wurtzite zinc(II) sulfide, started as wurtzite by r2SCAN meta-GGA → crystallographic density Dx 4.130 g/cm^3, average nearest-neighbor distance 2.334 angstrom, unit-cell parameter a 3.806 angstrom, c-axis lattice parameter 6.245 angstrom, shortest Zn–X distance (X any atom) 2.334 angstrom; vs lab value: density = 4.09 g/cm³ (wurtzite 2H, X-ray density), a = 3.823, c = 6.261 Å (hexagonal, 299 K)
HfZrSi2O8 (Pm) by r2SCAN meta-GGA → crystallographic density Dx 5.876 g/cm^3, average nearest-neighbor distance 1.733 angstrom, unit-cell parameter a 5.357 angstrom, unit-cell edge length b 3.581 angstrom, c-axis lattice parameter 6.826 angstrom, β angle of the conventional unit cell 101.7 degrees
zinc-blende GaSb (F-43m), +3% biaxial strain in the (001) plane by DFT (PBEsol) → crystallographic density Dx 5.416 g/cm^3, average nearest-neighbor distance 2.674 angstrom, distance from gallium to the closest atom in its first coordination shell 2.674 angstrom, longest Ga bond length in the first coordination shell 2.674 angstrom, relative change in the (001) interplanar spacing -2.917 %; vs lab value: unstrained GaSb (F-43m): density = 5.6 g/cm³
Al2 Co1 Cu1 (P4/mmm) by DFT (PBEsol) → crystallographic density Dx 6.076 g/cm^3, average nearest-neighbor distance 2.477 angstrom, unit-cell parameter a 2.841 angstrom, c-axis lattice parameter 5.975 angstrom, average Co-site bond length (8 nearest neighbors) 2.450 angstrom
L12 Pd3Fe by DFT (PBEsol) → crystallographic density Dx 11.13 g/cm^3, average nearest-neighbor distance 2.705 angstrom, unit-cell parameter a 3.825 angstrom, average Pd-site bond length (12 nearest neighbors) 2.705 angstrom; vs lab value: a = 3.854 Å (AuCu3 type, 298 K, ordered, long-time annealed, before hydrogen uptake, X-ray powder diffraction)
O13 Pb4 Sn2 Ta2 (Imm2) by DFT (PBEsol) → crystallographic density Dx 9.073 g/cm^3, average nearest-neighbor distance 2.069 angstrom, unit-cell parameter a 7.458 angstrom, unit-cell edge length b 7.527 angstrom, c-axis lattice parameter 10.67 angstrom, average Ta-site bond length (5 nearest neighbors) 1.979 angstrom
O6 Pb2 Sb1 V1 (Amm2) by DFT (PBEsol) (remark: doubtful: the run may have ended in a false, metastable or unconverged electronic or spin state) → crystallographic density Dx 8.825 g/cm^3, average nearest-neighbor distance 2.071 angstrom, unit-cell parameter a 8.066 angstrom, unit-cell edge length b 5.622 angstrom, c-axis lattice parameter 5.668 angstrom, average V-site bond length (4 nearest neighbors) 1.965 angstrom
LiPbBi (F-43m) by DFT-LDA → crystallographic density Dx 7.469 g/cm^3, average nearest-neighbor distance 3.126 angstrom, unit-cell parameter a 7.219 angstrom, average Pb-site bond length (4 nearest neighbors) 3.126 angstrom
Ti2NiCu (P4/mmm) by DFT (PBEsol) → crystallographic density Dx 6.691 g/cm^3, average nearest-neighbor distance 2.587 angstrom, unit-cell parameter a 2.984 angstrom, c-axis lattice parameter 6.077 angstrom, average Ni-site bond length (8 nearest neighbors) 2.574 angstrom
TlSrLaWO6 (F-43m) by DFT (PBE) → crystallographic density Dx 7.332 g/cm^3, average nearest-neighbor distance 2.209 angstrom, unit-cell parameter a 8.635 angstrom, average Tl-site bond length (12 nearest neighbors) 3.061 angstrom
Au1 C1 Sr2 (Cmcm) by r2SCAN meta-GGA → crystallographic density Dx 6.317 g/cm^3, average nearest-neighbor distance 2.719 angstrom, unit-cell parameter a 4.067 angstrom, unit-cell edge length b 19.56 angstrom, c-axis lattice parameter 5.079 angstrom, average C-site bond length (6 nearest neighbors) 2.723 angstrom
Hf1 Nb3 S8 (I-42m) by DFT (PBE) → crystallographic density Dx 5.145 g/cm^3, average nearest-neighbor distance 2.479 angstrom, unit-cell parameter a 6.084 angstrom, c-axis lattice parameter 12.44 angstrom, mean radius of the first coordination shell around the niobium site 2.545 angstrom
CaC2-III (C2/m) by r2SCAN meta-GGA → crystallographic density Dx 2.185 g/cm^3, average nearest-neighbor distance 1.691 angstrom, unit-cell parameter a 7.183 angstrom, unit-cell edge length b 3.831 angstrom, c-axis lattice parameter 7.407 angstrom, β angle of the conventional unit cell 107.1 degrees; vs lab value: density = 2.17 g/cm³ (III, X-ray density), a = 7.226, b = 3.853, c = 7.376 Å (X-ray powder diffraction refinement, on the paper's own axes)
As1 B5 N2 Sb2 (C2) by DFT (PBEsol) → crystallographic density Dx 5.798 g/cm^3, average nearest-neighbor distance 1.785 angstrom, unit-cell parameter a 9.998 angstrom, unit-cell edge length b 4.481 angstrom, c-axis lattice parameter 7.091 angstrom, β angle of the conventional unit cell 133.8 degrees
PdNiV (P4/nmm) by DFT (PBEsol) → crystallographic density Dx 9.015 g/cm^3, average nearest-neighbor distance 2.453 angstrom, unit-cell parameter a 3.359 angstrom, c-axis lattice parameter 7.054 angstrom, average V-site bond length (9 nearest neighbors) 2.505 angstrom
B2 AuCd (Pm-3m) by DFT (PBEsol) → crystallographic density Dx 14.01 g/cm^3, average nearest-neighbor distance 2.877 angstrom, unit-cell parameter a 3.323 angstrom, average Cd-site bond length (8 nearest neighbors) 2.877 angstrom; vs lab value: a = 3.323 Å (β1 (B2), stable above 60-80 °C); AuCd (trigonal, P31m): density = 14.02 g/cm³ (298 K, X-ray density, X-ray diffraction)
ordered Zr0.5Ti0.5VO4 (Imm2) by DFT-LDA → crystallographic density Dx 4.957 g/cm^3, average nearest-neighbor distance 1.883 angstrom, unit-cell parameter a 6.422 angstrom, unit-cell edge length b 6.507 angstrom, c-axis lattice parameter 5.916 angstrom, average Zr-site bond length (6 nearest neighbors) 2.055 angstrom
Mo1 S2 Ta1 Te2 (P3m1) by rVV10 → crystallographic density Dx 7.139 g/cm^3, average nearest-neighbor distance 2.591 angstrom, unit-cell parameter a 3.484 angstrom, c-axis lattice parameter 13.20 angstrom, average Ta-site bond length (6 nearest neighbors) 2.661 angstrom
ordered Al0.6In0.4N (R-3m) by DFT (PBE) → crystallographic density Dx 6.165 g/cm^3, average nearest-neighbor distance 2.131 angstrom, unit-cell parameter a 3.058 angstrom, c-axis lattice parameter 37.99 angstrom, average Al-site bond length (6 nearest neighbors) 2.096 angstrom
ordered In0.25Ga0.75S (P3m1) by r2SCAN+D3(BJ) → crystallographic density Dx 4.163 g/cm^3, average nearest-neighbor distance 2.378 angstrom, unit-cell parameter a 3.644 angstrom, c-axis lattice parameter 15.69 angstrom, average S-site bond length (3 nearest neighbors) 2.378 angstrom
Pt1 Se4 Sn1 (P-3m1) by r2SCAN+D3(BJ) → crystallographic density Dx 7.344 g/cm^3, average nearest-neighbor distance 2.610 angstrom, unit-cell parameter a 3.769 angstrom, c-axis lattice parameter 11.57 angstrom, average Pt-site bond length (6 nearest neighbors) 2.523 angstrom
zirconium oxide (Pbca) by DFT (PBEsol) → crystallographic density Dx 5.171 g/cm^3, average nearest-neighbor distance 2.051 angstrom, unit-cell parameter a 5.526 angstrom, unit-cell edge length b 9.952 angstrom, c-axis lattice parameter 5.756 angstrom, average Zr-site bond length (6 nearest neighbors) 2.096 angstrom; vs lab value: a = 10.086, b = 5.261, c = 5.091 Å (powder, time-of-flight neutron diffraction, on the paper's own axes); ZrO2 (phase not stated): density = 6.1 g/cm³ (structural zirconia ceramic)
B4 Fe1 Pd3 (Cm) by DFT (PBEsol) → crystallographic density Dx 8.689 g/cm^3, average nearest-neighbor distance 1.938 angstrom, unit-cell parameter a 6.807 angstrom, unit-cell edge length b 6.329 angstrom, c-axis lattice parameter 3.904 angstrom, β angle of the conventional unit cell 108.1 degrees
cubic lead hafnium oxide, started as Pmmm by DFT (PBEsol) → crystallographic density Dx 10.32 g/cm^3, average nearest-neighbor distance 2.229 angstrom, unit-cell parameter a 4.117 angstrom, shortest Pb–X distance (X any atom) 2.911 angstrom
C1 Mg3 Te1 (Pm-3m), +0.8% biaxial strain in the (001) plane by DFT (PBEsol) → crystallographic density Dx 3.935 g/cm^3, average nearest-neighbor distance 2.418 angstrom, distance from tellurium to the closest atom in its first coordination shell 3.158 angstrom, longest Te bond length in the first coordination shell 3.179 angstrom, relative change in the (001) interplanar spacing -0.498 %
LiRuF6 (R-3) by DFT (PBE) → crystallographic density Dx 3.333 g/cm^3, average nearest-neighbor distance 1.908 angstrom, unit-cell parameter a 5.298 angstrom, c-axis lattice parameter 13.65 angstrom, average Ru-site bond length (6 nearest neighbors) 1.887 angstrom; vs lab value: a = 5.074, c = 13.524 Å (299 K, synchrotron powder XRD)
C1 Nb1 Si1 Sn1 (Cm) by DFT (PBEsol) → crystallographic density Dx 6.519 g/cm^3, average nearest-neighbor distance 2.162 angstrom, unit-cell parameter a 24.02 angstrom, unit-cell edge length b 3.080 angstrom, c-axis lattice parameter 5.235 angstrom, β angle of the conventional unit cell 96.79 degrees
Au1 Li2 Nb1 O4 (P-6m2) by DFT (PBEsol) → crystallographic density Dx 5.693 g/cm^3, average nearest-neighbor distance 1.996 angstrom, unit-cell parameter a 3.515 angstrom, c-axis lattice parameter 10.02 angstrom, average Au-site bond length (3 nearest neighbors) 2.030 angstrom
Au1 Cu1 O2 Rb2 (C2/m) by DFT (PBEsol) → crystallographic density Dx 5.101 g/cm^3, average nearest-neighbor distance 2.188 angstrom, unit-cell parameter a 10.37 angstrom, unit-cell edge length b 5.494 angstrom, c-axis lattice parameter 5.307 angstrom, β angle of the conventional unit cell 93.28 degrees
Ge4 Si1 Sn2 Zr1 (Pm) by r2SCAN meta-GGA → crystallographic density Dx 4.939 g/cm^3, average nearest-neighbor distance 2.547 angstrom, unit-cell parameter a 7.076 angstrom, unit-cell edge length b 4.196 angstrom, c-axis lattice parameter 7.330 angstrom, β angle of the conventional unit cell 90.91 degrees
ZnPb4SSe4 (I4mm) by rev-vdW-DF2 → crystallographic density Dx 7.590 g/cm^3, average nearest-neighbor distance 2.771 angstrom, unit-cell parameter a 4.284 angstrom, c-axis lattice parameter 29.62 angstrom, average Zn-site bond length (2 nearest neighbors) 2.545 angstrom
Al1 Ga2 N4 Sb1 (Pm) by DFT-LDA → crystallographic density Dx 5.873 g/cm^3, average nearest-neighbor distance 1.932 angstrom, unit-cell parameter a 5.444 angstrom, unit-cell edge length b 3.155 angstrom, c-axis lattice parameter 5.683 angstrom, β angle of the conventional unit cell 94.45 degrees